Sr2NI (R-3m) | r²SCAN+rVV10 | atomic volume: 26.6 Å³ per atom [measured: volume 26.83 Å³/atom (diffraction)]
Mg-Ni compound MgNi2 (P63/mmc) | r2SCAN | atomic volume: 12.8 Å³ per atom